compound & symmetry & case & functional & remark & maximum zone-center phonon frequency (no LO-TO splitting) [1/cm] & experiment \\
\hline
ordered GaSe₀.₅S₀.₅ & - & two-dimensional (2D) nanosheet & PBEsol & without LO-TO splitting & 346 & - \\
Ga₄Na & I4/mmm, No. 139 & biaxially strained by -2.4% in the (001) plane & PBE & without LO-TO splitting & 230 & - \\
6H-SiC & - & at 12 GPa, starting from the P63mc structure (form 2) & PBEsol & without LO-TO splitting & 986 & SiC (3C (zinc blende), F-43m) at ambient pressure: highest zone-centre phonon 797.5 cm⁻¹ (292 K, FTIR reflectance) \\
matlockite-type BaFBr & P4/nmm, No. 129 & uniaxially strained by -2.4% along [110] & PBEsol & without LO-TO splitting & 266 & - \\